Computed values

At the PBEsol+SOC level, UNiSb2 [P4/nmm] (remark: doubtful) shows a computed band gap of 0.0 eV. According to HSE12s, the (110) surface of TiNbV [P4/nmm] (8.9 Å film) has a computed band gap of 0.0 eV. At the r2SCAN level, a (110) film of LaAu2 (about 8 Å thick) shows a computed band gap of 0.0 eV. At the TM level, BaTa4O6 [P4/mmm] shows a computed band gap of 0.0 eV. According to optPBE-vdW, the (110) surface of orthorhombic Y2AgSe [Cmcm] (film 11.7 angstroms in thickness) has a computed band gap of 0.0 eV. At the PBEsol level, Zr4NO [I41md] shows a computed band gap of 0.0 eV. At the HSE06 level, triclinic Sr7CaNi4 [P1] shows a computed band gap of 0.0 eV. At the MN15 level, tetragonal LuOBiS2 [P4/nmm] shows a computed band gap of 3.0 eV. At the HSE06 level, the (110) surface of Zr2NbIn [P4/mmm] (9.9 Å film) shows a computed band gap of 0.0 eV. At the PBEsol level, rhombohedral KInI3 [R3] shows a computed band gap of 0.4 eV. According to HSE06, the (110) surface of triclinic CaSbO4 [P-1] (film 11.4 angstroms in thickness) has a computed band gap of 4.3 eV. According to HSEsol, the (001) surface of monoclinic Y3Ge2Si2 [C2/m] (film 20.0 angstroms in thickness) has a computed band gap of 0.0 eV. According to r2SCAN, the (110) surface of L21 HfNi2Al (film 4.3 angstroms in thickness) has a computed band gap of 0.0 eV. In experiments on bulk HfNi2Al (Fm-3m), the band gap is 0 eV (a metal, no gap). According to HISS, the (11-20) surface of rhombohedral Sc2BiS [R-3m] (film 5.7 angstroms in thickness) has a computed band gap of 0.0 eV. According to HSE06, tetragonal HfTiPd2Ge4 [P4mm] has a computed band gap of 0.0 eV. At the r2SCAN level, the (101) surface of Ru2PtGa3 [P4/mmm] (8.6 Å film) shows a computed band gap of 0.0 eV. According to rSCAN, tetragonal GaAl4N5 [I-4] has a computed band gap of 4.0 eV. At the HSE06 level, BiTeS2O [P4/nmm] shows a computed band gap of 0.0 eV. At the HSE06 level, the (100) surface of tetragonal Li2BaGeO4 [I-42m] (film 5.4 angstroms in thickness) shows a computed band gap of 4.3 eV. At the PBEsol level, the (110) surface of tetragonal RuPt8 [I4/mmm] (film 11.7 angstroms in thickness) shows a computed band gap of 0.0 eV. According to PBEsol+DMFT, a thin (101)-oriented layer of Fe6Co2N (≈8-Å-thick layer with the outermost Co substituted by Cu, indices in the ordered crystal's lattice basis) has a computed band gap of 0.0 eV. According to PBEsol, the (100) surface of Rb2CaCl2I2 [I4/mmm] (5.3 Å film) has a computed band gap of 4.1 eV. At the r²SCAN+SOC level, the (11-20) surface of Ca2SnTe3 [P-3m1] (13.4 Å film) shows a computed band gap of 1.3 eV. At the HSE06 level, the (010) surface of SrCaHgP2 [Cmc21] (8.3 Å film) shows a computed band gap of 1.0 eV.